Simulation summary

Compound & Symmetry & Case & Functional & Remark & Result & experiment \\
\hline
NbB$_2$ (niobium diboride) & P$\bar{3}$m1, #164 & selenium substituting for boron, substituted fraction x = 1/36 & AM05 & doubtful: it includes the strain energy of another functional's geometry & substitution energy 7.70 eV & - \\
Mg2STe & R3m & - & LDA+U & - & computed widest gap near the Fermi level 1.308 eV; computed gap between filled and empty levels 1.308 eV & - \\
Cu4C4N4SeS3 & R3m & - & r2SCAN meta-GGA & - & electron effective mass 2.18 m_e & - \\
orthorhombic tin monosulfide & Pnma, #62 & - & r²SCAN+rVV10 & - & lattice constant a 11.27 Å; lattice constant b 3.966 Å; lattice constant c 4.411 Å; density 5.080 g/cm³; mean distance to the nearest neighbour 2.629 Å; mean distance from S to its 3 nearest neighbours 2.644 Å & a = 11.19, b = 3.98, c = 4.33 Å (295 K, synchrotron powder XRD, on the paper's own axes), density = 5.22 g/cm³ (herzenbergite) \\
Y$_3$Co$_2$Sn$_3$ & C2/m, #12 & - & HSE12s & - & density of states within about 0.2 eV of the Fermi level 0.445 states/eV per atom & - \\
(110)-oriented Cs$_2$KInCl$_6$ surface & Fm$\bar{3}$m, #225 & d$_{slab}$ = 15.4 Å & HSE06 hybrid DFT & - & electron affinity 2.65 eV & - \\
Na$_2$MnBr$_2$Cl$_2$ & Pmm2, #25 & - & HLE16 & doubtful & hole mass (harmonic mean over directions) 4.449 m_e & - \\
Zr$_4$C$_3$O & Cmmm, #65 & - & BEEF-vdW & - & formation energy -1.41 eV/atom & - \\
(100)-oriented PtAg$_2$ surface & P2/m, #10 & d$_{slab}$ = 13.9 Å & MS-B86bl & - & density of states within about 0.2 eV of the Fermi level 0.430 states/eV per atom & - \\
(010)-oriented MoSi$_3$C$_4$ surface & Cm, #8 & d$_{slab}$ = 4.6 Å & DFT (PBEsol) & - & density of states within about 0.2 eV of the Fermi level 0.249 states/eV per atom & - \\
NbAu$_2$ & P6/mmm, #191 & cobalt substituting for niobium, substituted fraction x = 1/9 & HSE12s & doubtful & net spin moment of the cell 2.403 μB & - \\
Ti$_3$Ir$_2$Si$_3$ & Cmcm, #63 & ruthenium substituting for iridium, substituted fraction x = 1/12 & DFT (PBEsol) & - & substitution energy 0.52 eV & - \\
Mn$_2$Cr$_3$FeO$_8$ & R$\bar{3}$m, #166 & neutral manganese vacancy, 28-atom supercell, referenced to the pure elements & MS0 & doubtful: it includes the strain energy of another functional's geometry & formation energy 4.14 eV & - \\
Sc$_2$Co$_3$Ga & R$\bar{3}$m, #166 & titanium substituting for scandium, substituted fraction x = 1/8 & DFT (PBEsol) & - & density of states within about 0.4 eV of the Fermi level 1.242 states/eV per atom & - \\
Al$_8$As$_7$Sb & Cm, #8 & neutral interstitial aluminum, 48-atom supercell, referenced to the pure elements & DFT-LDA & doubtful: it includes the strain energy of another functional's geometry & formation energy 2.65 eV & - \\
TiNiSi$_4$ & C2/m, #12 & neutral titanium-on-nickel antisite, cell size N$_{atoms}$ = 36 & r2SCAN meta-GGA & - & density of states within about 0.4 eV of the Fermi level 0.329 states/eV per atom & - \\